Calculations on K2Li2SrP2 (R-3m) with DFT (PBEsol) yield a shear modulus (Hill average) of 6.82 GPa, a Young's modulus (Hill average) of 16.18 GPa, an elastic constant C11 of 49.80 GPa, an elastic constant C12 of 4.30 GPa, an elastic constant C13 of 3.64 GPa and an elastic constant C33 of 3.19 GPa.
Calculations on Ni2SiO4 (Fd-3m) (-1.5% biaxial strain in the (111) plane) with r2SCAN meta-GGA (remark: without LO-TO splitting) yield a top optical phonon of 853 cm⁻¹. As measured, unstrained Ni2SiO4 (Fd-3m) has a highest zone-centre phonon of 848 cm⁻¹ (Raman).
With HSE06 hybrid DFT, we obtain for LaCuGa6 (P4/mmm) an energy of formation of -0.44 eV per atom.
With r2SCAN meta-GGA, we obtain for CaY2Pt3 (P4/mmm) a resistivity from phonons at 300 K (in the basal plane) of 8.273 μΩ cm, a resistivity from phonons at 300 K (along c) of 8.613 μΩ cm, an electron-phonon coupling constant λ of 0.253 and an electrons' mean free path at 300 K of 13.59 nm.
With SevenNet-l3i5 (machine-learned potential), we obtain for A15 Ti3Ir (Pm-3n) (+2.4% biaxial strain in the (001) plane) an energy relative to the unstrained cell of 8.522 meV/atom and a mean in-plane stress, positive in tension of 3.665 GPa.
With HSE06 hybrid DFT, we obtain for SrAl2O4 (Pnma) (in the CaAl2O4 lattice) a theoretical smallest direct gap of 6.330 eV. Experiment gives unstrained SrAl2O4 (P21) a band gap of 6.5 eV.
Calculations on KRbNa2Se2 (P4mm) with DFT (PBEsol) yield a mean electron mass of 0.24 electron masses.
Calculations on MgHg2ZnSe4 (R3m) (+2.4% strain applied along the [0001] axis) with r2SCAN meta-GGA yield a lattice constant a of 4.205 Å, a lattice constant c of 42.58 Å, a density of 6.163 g/cm³, a mean distance to the nearest neighbour of 2.569 Å, a shortest distance from Mg to its first shell of neighbours of 2.577 Å and a longest distance from Mg to its first shell of neighbours of 2.599 Å.
With PET-OMat-S (machine-learned potential), we obtain for BeZnS2 (P-4m2) (+1.5% strain applied along the [001] axis) a volume of 17.3 Å³ per atom.
Calculations on BaAu2GaGe (I-4m2) (-0.75% equibiaxial strain in (110)) with r2SCAN meta-GGA yield a strain normal to the (110) plane of 1.055 %.
With DFT (PBEsol), we obtain for BaCaPbBi (Pmmm) a density of states within about 0.2 eV of the Fermi level of 0.507 states/eV per atom, a mean Fermi velocity of 7.488 10⁵ m/s, a shear modulus (Hill average) of 17.98 GPa, a Young's modulus (Hill average) of 45.90 GPa, a Poisson's ratio (Hill average) of 0.277 and a longitudinal speed of sound in a polycrystal of 2.799 km/s.
With DFT (PBEsol), we obtain for Na3AuTe2 (R-3c) a lowest optical phonon at the zone centre (negative if imaginary) of 40.24 cm⁻¹, a mean electronic relative permittivity of 5.802, a long-wavelength refractive index (mean over directions) of 2.409 and a birefringence (extraordinary less ordinary index) of 0.777.
Calculations on MgZnO2 (C2/m) (-1% uniaxial strain along [010]) with rigid-ion Morse (force field) yield an energy relative to the unstrained cell of 0.798 meV/atom and a uniaxial stress, positive in tension of -2.789 GPa.
With DFT-LDA, we obtain for h-BN-type MgO (-1.5% equibiaxial strain in (11-20)) a theoretical band gap of 3.48 eV. As measured, unstrained MgO (Fm-3m) has a band gap of 8.0 eV (probably optical gap).
With PET-OMAD-S (machine-learned potential), we obtain for Pt2AgZn (Pmmm) a shear modulus (Hill average) of 41.42 GPa, a Young's modulus (Hill average) of 115.4 GPa, a Poisson's ratio (Hill average) of 0.393, a longitudinal speed of sound in a polycrystal of 3.869 km/s, a transverse speed of sound in a polycrystal of 1.623 km/s and an elastic Debye temperature of 222.2 K.
Calculations on MnHfBr6 (R-3) with DFT (PBEsol) (remark: without LO-TO splitting) yield a top optical phonon of 208 cm⁻¹.